## GaAl₄P₅ (112̄0) surface (space group R3m), 7.8 Å slab
HSE06 results
computed direct gap E_g,dir: 2.340 eV

## BiPO₄ (space group Cmcm)
LDA results
computed direct gap E_g,dir: 4.005 eV

## orthorhombic KCNS
HSE06@PBE results
computed direct gap E_g,dir: 5.369 eV

## 6H-CdI₂ (space group P3m1), atomically thin sheet, 4L
HSE06 results
computed direct gap E_g,dir: 3.429 eV
experiment: CdI2 (P63mc): smallest direct gap 3.8 eV (at an unstated temperature, by optical reflectivity, on a single crystal)

## Hf₂ZrS₄Se₂ (space group C2/m), atomically thin sheet, 1-layer-thick film
vdW-DF-cx results
computed direct gap E_g,dir: 0.960 eV

## Ge₃Sn (101̄0) surface (space group P3̄m1), 3.6 Å film with H-terminated surfaces
GGA-PBEsol results
computed direct gap E_g,dir: 1.112 eV

## LiNbO₃ (001) surface (space group C2/c), 14.7 Å slab
r2SCAN+D3(BJ)-ATM results
computed direct gap E_g,dir: 3.187 eV
experiment: bulk LiNbO3 (R3c): smallest direct gap 4.3 eV (single crystal, 298 K, direct transition)

## InGaSSe (space group P6₃mc), atomically thin sheet, 1-layer-thick film
HSE06@PBE results
computed direct gap E_g,dir: 2.772 eV

## 2H-WTe2 (space group P63/mmc), sheet, 4 layers
r2SCAN+rVV10 results
computed direct gap E_g,dir: 1.100 eV

## BaAg₂SnSe₄ (010) surface (space group I222), 3.9 Å slab
HSE06@PBE results
computed direct gap E_g,dir: 2.830 eV

## SnPtS₃Se (space group Pm)
HSE06@PBE results
computed direct gap E_g,dir: 1.407 eV

## RbCd4As3 (space group R-3m), (11-20) surface, 4.5 Å film
r²SCAN results
computed direct gap E_g,dir: 1.347 eV

## CuPt-ordered InGaAs₂ (112̄0) surface (space group R3m), 4.2 Å slab
GGA-PBE results
computed direct gap E_g,dir: 1.759 eV
experiment: bulk Ga0.5In0.5As (alloy, F-43m): band gap 0.75 eV

## α-PbO2-type SnO2 (space group Pbcn), (001) surface, 10.6 Å film
HSE06@PBE results
computed direct gap E_g,dir: 1.861 eV
experiment: SnO2 (Pbcn): band gap 3.74 eV (film, optical transmission)

## In₃GaAlAs₅ (space group R3m)
TPSS results
remark: doubtful: the gap is so narrow that the bands may be crossed or inverted
computed direct gap E_g,dir: 0.077 eV

## Bi5SbTe9 (space group Cm), sheet, 2 layers
PBE+D3(BJ) results
computed direct gap E_g,dir: 0.549 eV

## Al2PAs (space group R3m), (11-20) surface, 7.9 Å film
PBE+D3 results
computed direct gap E_g,dir: 1.611 eV

## AlAs (110) surface, 10.1 Å slab
HSE06 results
computed direct gap E_g,dir: 1.942 eV
experiment: bulk AlAs (zinc blende, F-43m): smallest direct gap 3.03 eV (300 K)

## Mg₂SO (110) surface (space group P4/mmm), 4.9 Å slab
PBE0@PBE results
computed direct gap E_g,dir: 5.171 eV

## BiSbSe₂Te (space group R3m), atomically thin sheet, 3L
LDA results
computed direct gap E_g,dir: 0.406 eV
experiment: bulk BiSbSe2Te (alloy, R-3m): band gap 0.16 eV (300 K, onset of infrared transmittance)

## NaLuS₂ (112̄0) surface (space group R3̄m), 7.7 Å slab
r²SCAN results
computed direct gap E_g,dir: 2.984 eV

## Ga6TeSe5 (space group Cm), sheet, 2 layers
HSE06@PBE results
computed direct gap E_g,dir: 2.159 eV

## γ-TaNO (100) surface, 18.7 Å slab
GGA-PBEsol results
computed direct gap E_g,dir: 2.291 eV
experiment: bulk TaNO (C2/m): smallest direct gap 2.59 eV (powder, optical)

## NaCl (110) surface, 4.0 Å slab
HSEsol results
computed direct gap E_g,dir: 5.782 eV
experiment: bulk NaCl (Fm-3m): band gap 8.8 eV (single crystal, approximate, from Wannier-Mott exciton series limit)